Computed values

When trigonal GeY2Sb2Te7 (space group P3m1, #156) (under biaxial strain of +3% in the (0001) plane) is calculated with rev-vdW-DF2, the mean atomic volume is 33.1 Å³/atom.
In the lab, TiH2 (Fm-3m) shows a volume of 7.25 Å³/atom (diffraction). We ran DFT (PBE) on cubic TiH2 and found that its mean atomic volume is 7.2 Å³/atom.
We ran PET-OMat-S (machine-learned potential) on HfNiGe2Si2 (space group C2) and found that its mean atomic volume is 15.7 Å³/atom.
We ran r2SCAN+SOC on trigonal GaAlP2 (space group P3m1, #156) and found that its mean atomic volume is 20.4 Å³/atom.
Measurements on NiSi (Pnma) find a volume of 12.10 Å³/atom (diffraction). We ran MS2 on orthorhombic NiSi (space group Pmmn, #59) and found that its mean atomic volume is 11.3 Å³/atom.
As measured, Zn (P63/mmc) has a volume of 15.21 Å³/atom (diffraction). When hexagonal close-packed Zn is calculated with DFT (PBE), the mean atomic volume is 15.3 Å³/atom.
When Ga5AlN6 (space group P3m1) (-1.2% biaxial strain in the (0001) plane) is calculated with DFT (PBEsol), the mean atomic volume is 11.0 Å³/atom.
When TiTaAl2 (space group I4/mmm) is calculated with DFT (PBEsol), the mean atomic volume is 16.0 Å³/atom.
We ran r2SCAN meta-GGA on rhombohedral TiVC2 (space group R-3m, #166) and found that its mean atomic volume is 9.5 Å³/atom.
We ran PET-OMat-S (machine-learned potential) on tetragonal LaNiSi (space group I41md, #109) (under biaxial strain of -1.5% in the (001) plane) and found that its mean atomic volume is 20.2 Å³/atom.
When Pd2Ge (space group P63/mmc) (at 4.5 GPa) is calculated with DFT (PBEsol), the mean atomic volume is 14.3 Å³/atom.
When Ba2SrTi3O9 (space group Cm) (-1% biaxial strain in the (001) plane) is calculated with MACE-MPA-0+D3(BJ) (machine-learned potential), the mean atomic volume is 12.5 Å³/atom.
We ran DFT (PBE) on rhombohedral KLiNb2O6 (space group R32, #155) and found that its mean atomic volume is 12.4 Å³/atom.
Measurements on Bi2O2Se (I4/mmm) find a volume of 18.49 Å³/atom (diffraction). When tetragonal Bi2O2Se (space group I4/mmm, #139) is calculated with PET-OMat-S (machine-learned potential), the mean atomic volume is 19.1 Å³/atom.
We ran SevenNet-0 (machine-learned potential) on tetragonal Hf3TiO8 (space group I-42m, #121) and found that its mean atomic volume is 11.0 Å³/atom.
In experiments on SrTiO3 (Pm-3m), the volume is 11.85 Å³/atom (diffraction). When orthorhombic SrTiO3 (space group Amm2, #38) is calculated with DFT (PBEsol), the mean atomic volume is 11.9 Å³/atom.